{"compound": "In₂AlSc₃N₆", "space_group": "No. 12", "method": "DFT-PBE", "calculated smallest direct gap [eV]": 0.902}
{"compound": "magnesium phosphide (Mg₃P₂)", "space_group": "No. 164", "system": "(11-20) facet, 12.4 Å film", "lab value": "bulk Mg3P2 (Ia-3): band gap = 1.6 eV (approximate value)", "method": "HSEsol", "calculated smallest direct gap [eV]": 1.586}
{"compound": "MoSeTe", "space_group": "No. 164", "system": "atomically thin sheet, 2 layers", "method": "rSCAN", "calculated smallest direct gap [eV]": 1.314}
{"compound": "SnSSe", "space_group": "P21/m", "method": "HSE03", "calculated smallest direct gap [eV]": 1.401}
{"compound": "In2SeS", "space_group": "P3m1", "system": "sheet, 1 layer", "method": "HSE06@PBE", "calculated smallest direct gap [eV]": 2.592}
{"compound": "ordered WSe₁.₅S₀.₅", "space_group": "No. 8", "method": "DFT-r2SCAN", "calculated smallest direct gap [eV]": 1.459}
{"compound": "BN", "space_group": "Fmm2", "system": "sheet, 4 layers", "lab value": "BN (hexagonal (h-BN), P63/mmc): smallest direct gap = 6.45 eV (film, doped, 300 K, photocurrent excitation spectroscopy)", "method": "HSE03", "calculated smallest direct gap [eV]": 5.190}
{"compound": "CuLiS", "space_group": "No. 131", "method": "HSE06+D4", "calculated smallest direct gap [eV]": 1.816}
{"compound": "Na3I2Br", "space_group": "P-6m2", "system": "(11-20) surface, 8.6 Å film", "method": "DFT-HSE06", "calculated smallest direct gap [eV]": 4.649}
{"compound": "SnGeSTe", "space_group": "R3m", "system": "(11-20) surface, 8.2 Å film", "method": "DFT-PBE", "calculated smallest direct gap [eV]": 0.833}
{"compound": "AlBN2", "space_group": "Cm", "method": "HSE06@PBE", "calculated smallest direct gap [eV]": 4.161}
{"compound": "ordered Sn₀.₂₅Si₀.₇₅", "space_group": "No. 160", "system": "(11-20) facet, 6.1 Å film, hydrogen-capped", "method": "HSE06@PBE", "calculated smallest direct gap [eV]": 2.072}
{"compound": "rocksalt barium monoxide", "lab value": "smallest direct gap = 3.98 eV (NaCl type, single crystal, 2 K, direct gap at X point)", "method": "HSE06@PBE", "calculated smallest direct gap [eV]": 3.446}
{"compound": "Ir₂SbAsS₂", "space_group": "No. 4", "method": "DFT (LDA)", "calculated smallest direct gap [eV]": 1.523}
{"compound": "SnGeN2", "space_group": "Ima2", "system": "(010) surface, 11.5 Å film", "method": "HSE06+D3(BJ)", "calculated smallest direct gap [eV]": 1.687}
{"compound": "ordered AlP₀.₇₅As₀.₂₅", "space_group": "No. 8", "system": "(010) facet, 3.9 Å film", "method": "HSE06@PBE", "calculated smallest direct gap [eV]": 3.085}
{"compound": "LiCaAs", "space_group": "No. 189", "system": "(10-10) facet, 18.6 Å film", "method": "HSE06@PBE", "calculated smallest direct gap [eV]": 1.455}
{"compound": "ordered Mg₀.₅Zn₀.₅F₂", "space_group": "No. 65", "system": "(100) facet, 9.7 Å film", "method": "optB88-vdW", "calculated smallest direct gap [eV]": 4.646}
{"compound": "ordered GeSe₀.₅Te₀.₅", "space_group": "No. 8", "system": "(010) facet, 6.1 Å film", "method": "DFT-PBEsol", "calculated smallest direct gap [eV]": 0.763}
{"compound": "lead(II) iodide (PbI₂)", "space_group": "No. 64", "system": "atomically thin sheet, 1 layer", "lab value": "PbI2 (R-3m): band gap = 2.98 eV (film, 1 layer, scanning tunnelling spectroscopy)", "method": "rSCAN", "calculated smallest direct gap [eV]": 3.275}
{"compound": "diamond cubic Si", "space_group": "Fd-3m", "system": "(111) surface, 9.4 Å film, hydrogen-capped", "lab value": "bulk Si (Fd-3m): smallest direct gap = 3.4 eV (300 K)", "method": "DFT-PBE", "calculated smallest direct gap [eV]": 1.742}
{"compound": "CsCl-type CsI", "space_group": "Pm-3m", "system": "(110) surface, 9.9 Å film", "lab value": "bulk CsI (CsCl type, Pm-3m): band gap = 6.1 eV (mostly low-temperature values)", "method": "DFT-HSE06", "calculated smallest direct gap [eV]": 4.192}
{"compound": "monoclinic GaAlO3", "space_group": "C2/m", "system": "(001) surface, 16.7 Å film", "lab value": "GaAlO3 (alloy, R-3c): band gap = 6.45 eV (film, XPS energy-loss onset)", "method": "HSE06@PBE", "calculated smallest direct gap [eV]": 3.733}
{"compound": "3R-molybdenum diselenide", "lab value": "MoSe2 (P63/mmc): smallest direct gap = 1.55 eV (single crystal, 300 K, A exciton transition energy, exciton binding not added, piezoreflectance)", "method": "HSE06@PBE", "calculated smallest direct gap [eV]": 2.152}